At the BLYP level, Co3Pd (C2/m) shows a magnetic moment of 1.39 μB/atom.
At the optB88-vdW level, cubic scandium mononitride (remark: without LO-TO splitting) shows a highest phonon wavenumber at q = 0 (without LO–TO splitting) of 291 cm⁻¹. When ScN (Fm-3m) is measured, the highest zone-centre phonon is 340.7 cm⁻¹ (film, spectroscopic ellipsometry).
According to DFT (PBE), a sheet of CaSnO2 has a ⟨d_NN⟩ of 2.166 Å, a thickness d from the bottommost to the topmost atom of 2.043 Å, a cell length a of 4.418 Å, a unit-cell parameter b of 7.330 Å and an average nearest-neighbor distance at the 4-coordinate Ca site of 2.270 Å.
According to DFT-LDA, Si3Ge2Sn (P3m1) (biaxial ε_∥ = +1%, (0001) plane) has a V/N of 22.7 A^3/atom.
At the rigid-ion Morse (force field) level, SnZrTi2O8 (Pmm2) (at 9 GPa) shows a V/N of 10.9 A^3/atom.
According to HSE06 hybrid DFT, Li4ZrTiSi2O10 (P4mm) (+2.4% biaxial strain in the (001) plane) has a calculated smallest direct gap of 5.112 eV.
At the GFN1-xTB (tight binding) level, a 2D sheet of WS2 (tungsten disulphide) (+3% uniaxial strain along the shortest lattice vector) shows a strain energy E_s of 8.569 meV atom⁻¹ and a 2D uniaxial stress σ (positive in tension) of 2.963 N/m.
At the DFT (PBEsol) level, ordered Cs0.6Rb0.4Br0.4I0.6 (I4/mmm) (uniaxial strain ε = +2.4% along [001]) shows a cell length a of 5.182 Å, a c-axis length of 37.59 Å, a density of 3.653 g/cm³, a ⟨d_NN⟩ of 3.637 Å, a minimum distance from Rb to its nearest neighbors of 3.595 Å and a longest Rb–X distance (X = first-shell neighbor) of 3.900 Å.
At the DFT (PBE) level, Lu2InN3 (Immm) shows a Debye temperature from elastic constants of 449.4 K.
At the DFT (PBE) level, LiAlO2 (lithium aluminum oxide) (R-3m) shows a V/N of 10.0 A^3/atom. In experiments on LiAlO2 (P41212), the volume is 10.43 Å³/atom (345 K, diffraction).
According to SevenNet-l3i5 (machine-learned potential), Pb7S6Se (R3m) has a formation enthalpy of -0.40 eV/atom.
According to DFT (PBEsol), RuMoCN (P-6m2) (under 4 GPa) has a V/N of 9.8 A^3/atom.